DFT results

Within SevenNet-0 (machine-learned potential), Ti2V2GeSi7 (C2) is found to have a modulus of rigidity (Hill average) of 57.60 GPa, a modulus of elasticity (Hill average) of 154.2 GPa and a Poisson's ratio from the Hill-averaged bulk and shear moduli of 0.338.

Within DFT-PBEsol, ferroelectric LiTaO3 (R3c) is found to have a modulus of rigidity (Hill average) of 91.41 GPa, a modulus of elasticity (Hill average) of 222.3 GPa, a C11 of 234.8 GPa, a C12 of 50.45 GPa, a C13 of 85.26 GPa and a C33 of 275.0 GPa. Experimentally, LiTaO3 (R3c) has a shear modulus of 92.02 GPa (trigonal, 298 K, Hill average of measured adiabatic single-crystal elastic constants), a Young's modulus of 200 GPa (approximate value), a C11 of 233 GPa (296 K, ultrasonic velocities), a C12 of 47 GPa (trigonal, single crystal, constant electric field), a C13 of 80 GPa (single crystal, 298 K, constant field) and a C33 of 275 GPa (single crystal, 298 K, constant field).

MoW₂O₉ (#65) was studied in DFT-r2SCAN, where its modulus of rigidity (Hill average) equals 119.0 GPa, its modulus of elasticity (Hill average) equals 294.9 GPa and its maximum phonon frequency at Γ (simulation cell) equals 978.8 1/cm.

LaWB4 (Cmmm) was studied in PET-MAD-S 1.6 (machine-learned potential), where its modulus of rigidity (Hill average) equals 158.5 GPa, its modulus of elasticity (Hill average) equals 368.7 GPa, its maximum phonon frequency at Γ (simulation cell) equals 806.0 1/cm, its Poisson's ratio from the Hill-averaged bulk and shear moduli equals 0.164, its polycrystalline longitudinal sound velocity equals 6.665 km/s and its isotropic aggregate VS equals 4.227 km/s.

Within PET-OMat-S (machine-learned potential), Lu₃ScOs₈ (#156) is found to have a modulus of rigidity (Hill average) of 59.19 GPa, a modulus of elasticity (Hill average) of 162.9 GPa, a maximum phonon frequency at Γ (simulation cell) of 229.6 1/cm, an excess enthalpy over a mechanical mixture of P63/mmc LuOs₂ and P63/mmc ScOs₂ of 0.424 meV per atom, a Poisson's ratio from the Hill-averaged bulk and shear moduli of 0.376 and a polycrystalline longitudinal sound velocity of 4.240 km/s.

Within MACE-MPA-0 (machine-learned potential), PdNiSi₂ (#31) is found to have a modulus of rigidity (Hill average) of 66.63 GPa, a modulus of elasticity (Hill average) of 175.4 GPa, a Poisson's ratio from the Hill-averaged bulk and shear moduli of 0.317, a polycrystalline longitudinal sound velocity of 6.035 km/s, an isotropic aggregate VS of 3.127 km/s and a Debye temperature ΘD from the average sound velocity of 437.8 K.

Sr₂ZrTiO₆ (#83) was studied in rigid-ion Morse (force field), where its modulus of rigidity (Hill average) equals 95.84 GPa, its modulus of elasticity (Hill average) equals 240.1 GPa, its maximum phonon frequency at Γ (simulation cell) equals 927.7 1/cm, its Poisson's ratio from the Hill-averaged bulk and shear moduli equals 0.253, its polycrystalline longitudinal sound velocity equals 7.475 km/s and its isotropic aggregate VS equals 4.301 km/s.

zinc-blende InAs (F-43m) was studied in PBE+D3(BJ) (remark: doubtful), where its modulus of rigidity (Hill average) equals 12.30 GPa, its modulus of elasticity (Hill average) equals 34.30 GPa, its C11 equals 69.42 GPa, its C12 equals 46.22 GPa, its C44 equals 12.80 GPa and its Poisson's ratio from the Hill-averaged bulk and shear moduli equals 0.394. In experiments on it, the shear modulus is 28 GPa, the Young's modulus is 74 GPa, the C11 is 83.29 GPa (zinc blende, 300 K), the C12 is 45.26 GPa (zinc blende, 300 K), the C44 is 39.6 GPa (single crystal, 298 K, adiabatic) and the Poisson's ratio is 0.3.

Sn₃SiGe₄ (#215) was studied in PET-MAD-S 1.6 (machine-learned potential), where its modulus of rigidity (Hill average) equals 29.22 GPa, its modulus of elasticity (Hill average) equals 74.42 GPa and its excess enthalpy over a mechanical mixture of F4̄3m SnGe and F4̄3m SiGe equals 29.45 meV per atom.

HfZrTi₆N₈ (#38) was studied in GFN1-xTB (tight binding), where its modulus of rigidity (Hill average) equals 112.9 GPa, its modulus of elasticity (Hill average) equals 290.4 GPa, its maximum phonon frequency at Γ (simulation cell) equals 588.3 1/cm, its excess enthalpy over a mechanical mixture of Cmmm ZrTi₃N₄ and Cmmm HfTi₃N₄ equals 3.851 meV per atom, its Poisson's ratio from the Hill-averaged bulk and shear moduli equals 0.286 and its polycrystalline longitudinal sound velocity equals 7.133 km/s.

Cd₆S₅Se (#8) was studied in MACE-MPA-0 (machine-learned potential), where its modulus of rigidity (Hill average) equals 14.67 GPa, its modulus of elasticity (Hill average) equals 40.01 GPa and its Poisson's ratio from the Hill-averaged bulk and shear moduli equals 0.363.

Within SevenNet-l3i5+D3(BJ) (machine-learned potential), WMo₃Se₄S₂Te₂ (#6) is found to have a modulus of rigidity (Hill average) of 17.24 GPa, a modulus of elasticity (Hill average) of 46.39 GPa, a maximum phonon frequency at Γ (simulation cell) of 388.3 1/cm, an excess enthalpy over a mechanical mixture of Pm WMo₃Se₆Te₂ and Pm WMo₃S₆Te₂ of 8.918 meV per atom and a Poisson's ratio from the Hill-averaged bulk and shear moduli of 0.346.

InBGaAl₂P₅ (#160) was studied in PET-MAD-S 1.6 (machine-learned potential), where its modulus of rigidity (Hill average) equals 48.36 GPa, its modulus of elasticity (Hill average) equals 121.9 GPa, its C11 equals 146.1 GPa, its C12 equals 52.41 GPa, its C13 equals 42.78 GPa and its C33 equals 198.7 GPa.

Within PET-OMat-S (machine-learned potential), Li3GdAg4 (Im-3m) is found to have a modulus of rigidity (Hill average) of 15.28 GPa, a modulus of elasticity (Hill average) of 40.85 GPa, a maximum phonon frequency at Γ (simulation cell) of 298.6 1/cm and a Poisson's ratio from the Hill-averaged bulk and shear moduli of 0.336.

Within DFT-r2SCAN, Al₄SnSiO₁₀ (#38) is found to have a modulus of rigidity (Hill average) of 100.3 GPa, a modulus of elasticity (Hill average) of 259.5 GPa, a maximum phonon frequency at Γ (simulation cell) of 937.1 1/cm, a Poisson's ratio from the Hill-averaged bulk and shear moduli of 0.294, a polycrystalline longitudinal sound velocity of 8.960 km/s and an isotropic aggregate VS of 4.842 km/s.

IrRuSe₄ (#14) was studied in MACE-MPA-0 (machine-learned potential), where its modulus of rigidity (Hill average) equals 102.0 GPa, its modulus of elasticity (Hill average) equals 254.7 GPa, its maximum phonon frequency at Γ (simulation cell) equals 253.9 1/cm, its excess enthalpy over a mechanical mixture of Pa3̄ RuSe₂ and Pa3̄ IrSe₂ equals -24.30 meV per atom, its Poisson's ratio from the Hill-averaged bulk and shear moduli equals 0.248 and its polycrystalline longitudinal sound velocity equals 5.751 km/s.